Formula  Symmetry  Case  Method  Result  experiment
ilmenite cadmium metatitanate  -  +1% biaxial strain in the (0001) plane  MACE-MPA-0 (machine-learned potential)  atomic volume 12.4 Å³ per atom  unstrained CdTiO3 (R-3): volume = 11.85 Å³/atom (diffraction)
TiRuO4  Cmmm  -1.5% biaxial strain in the (100) plane  PET-OMat-S (machine-learned potential)  ΔE vs. the undeformed cell 8.858 meV per atom; mean biaxial stress (tension positive) -9.066 GPa  -
Sc  Fm-3m  -  MACE-MPA-0 (machine-learned potential)  arithmetic mean of the Voigt and Reuss shear moduli 26.12 GPa; Young's modulus E in the Hill approximation 66.56 GPa; structural energy difference ΔE relative to the hcp phase 51.69 meV per atom; Poisson's ratio (Hill) 0.274; speed of sound (longitudinal, polycrystalline) 5.273 km/s; v$_{t}$ (polycrystal) 2.941 km/s  Sc (P63/mmc): Poisson's ratio = 0.279 (polycrystal, 295 K), longitudinal speed of sound = 5.57 km/s, transverse speed of sound = 3.07 km/s; Sc (hexagonal, P63/mmc): shear modulus = 29.1 GPa; Sc (α, hcp, P63/mmc): Young's modulus = 75.2 GPa (300 K)
iron monosilicide (FeSi)  P6$_{3}$/mmc, hexagonal  started as NiAs type  vdW-DF  atomic volume 11.8 Å³ per atom  -